Calculated properties

Crystal, Space group, System, Functional, Remark, Result, experiment
rhombohedral Bi2Zr3, R-3m, in the unit cell of Ti3Bi2, PET-OMat-S (machine-learned potential), without LO-TO splitting, highest Γ-point phonon frequency 279 cm^-1, -
cubic AgTi3, Pm-3n, -1% (001) biaxial strain, PET-OMat-S (machine-learned potential), -, volume 17 Å³/atom, unstrained AgTi3 (P4/mmm): volume = 17.31 Å³/atom (diffraction)
beta-HfMo2O8, C2/c, -1% biaxial strain in the (001) plane, PBEsol, -, E_strained − E_unstrained 1.658 meV per atom; average in-plane stress (σ_xx + σ_yy)/2 (tensile > 0) -2.117 GPa, -
monoclinic Ta5Zr, P2/m, -, r2SCAN, -, volume 19 Å³/atom, -